DFT results

- AlP, slab model of the (110) surface, ~10 Å thick: GGA-PBEsol VBM depth below vacuum 5.7 eV
- WSSe (R3m, no. 160), 2D form, 2 monolayers: PBE+D3(BJ) (remark: doubtful) VBM depth below vacuum 4.3 eV
- trigonal Te, (10-11) surface, thickness t = 11.6 Å: revPBE+D3(BJ) E_surf 0.9 J/m²
- ordered Hf0.25Ti0.75N (R-3m, no. 166), neutral N(i) center, 32 atoms/cell: GGA-PBEsol DOS near EF (about ±0.4 eV) 0.357 states/eV per atom
- PbZnCu2S4 (I-4, no. 82), (100) surface, thickness t = 5.5 Å: PET-OMAD-S (machine-learned potential) E_surf 0.4 J/m²
- GeSiCSn (Pm, no. 6): r²SCAN cell parameter a 6.510 angstrom, lattice constant b 3.691 angstrom, length of lattice vector c 9.141 angstrom
- Ta2TiHfSi8 (Pm, no. 6), neutral v(Si) center (site 5 of 8), 24-atom cell, chemical potentials of the pure elements: r²SCAN energy of formation -0.5 eV
- BaZnO2 (P3121), (10-10) surface, 6.8 Å film: vdW-DF-C09 conduction band minimum below the vacuum level 1.6 eV
- SnS2 (Fd-3m, no. 227), (001) surface, thickness t = 5.2 Å: GGA-PBEsol conduction band minimum below the vacuum level 4.6 eV [experiment: SnS2 (2H polytype, hexagonal layered, P-3m1): electron affinity = 4.16 eV (single crystal, (001) face, 300 K, IPES and XPS secondary electron cut-off)]
- Si2N2O (Cmc21), F substituting for O, 1 in 6: GGA-PBEsol cell parameter a 9.106 angstrom, lattice constant b 5.535 angstrom, length of lattice vector c 4.872 angstrom, mean dopant–neighbour distance over the 2 closest atoms 1.877 angstrom, change in average atomic volume 2.326 %
- CuAg2TeS3I (Cm): SevenNet-0 (machine-learned potential) enthalpy of formation -0.1 eV atom⁻¹
- GeC (Imm2, no. 44), neutral v(Ge) center (site 2 of 3), 30 atoms/cell: r²SCAN DOS near EF (about ±0.4 eV) 0.257 states/eV per atom
- 10H-PbI2: GGA-PBEsol theoretical electronic band gap 2.2 eV [experiment: PbI2 (hexagonal, P-3m1): band gap = 2.32 eV (298 K)]
- ordered WSe1.5S0.5 (Cm, no. 8), 2D form, 1-layer-thick film: HSE06@PBE theoretical direct gap Eg,dir 2.174 eV
- InGaS2 (Pmn21), (100) surface, 7.5 Å film: WC (remark: doubtful: it includes the strain energy of another functional's geometry) E_surf 0.5 J/m²
- B1 CdO: PBE+D4 V/N 13 Å³/atom [experiment: volume = 12.94 Å³/atom (diffraction)]
- ordered In0.5Ga0.5Te (R-3m, no. 166), Pd(In) center, 1 out of 7: GGA-PBEsol substitution energy E_sub -0.3 eV
- Ta3CN2 (Amm2), (010) surface, 4.6 Å film: GGA-PBE WF 4.3 eV
- TiSe (Pnma, no. 62), (001) surface, thickness t = 6.3 Å: GGA-PBE DOS near EF (about ±0.2 eV) 0.964 states/eV per atom
- Si2CGe (P3m1, no. 156), (11-20) surface, thickness t = 3.4 Å: PET-MAD-S 1.6 (machine-learned potential) E_surf 0.4 J/m²
- MoW3Se3Te5 (Pm, no. 6), P(Se) center (site 1 of 3), 1 out of 6: PBE+D3(BJ) DOS near EF (about ±0.4 eV) 0.321 states/eV per atom
- ZnTi2Si (Pmmm, no. 47), (110) surface, thickness t = 4.5 Å: GGA-PBEsol E_surf 2.0 J/m²
- galena (PbS) (Fm-3m), (001) surface, 15.1 Å film: r2SCAN+rVV10 conduction band minimum below the vacuum level 3.4 eV [experiment: PbS (Fm-3m): electron affinity = 4.6 eV (300 K)]
- In2S3 (R-3m, no. 166), 2D form, 1-layer-thick film: HSE theoretical electronic band gap 1.9 eV [experiment: bulk In2S3 (I41/amd): band gap = 2.12 eV (powder, optical characterisation)]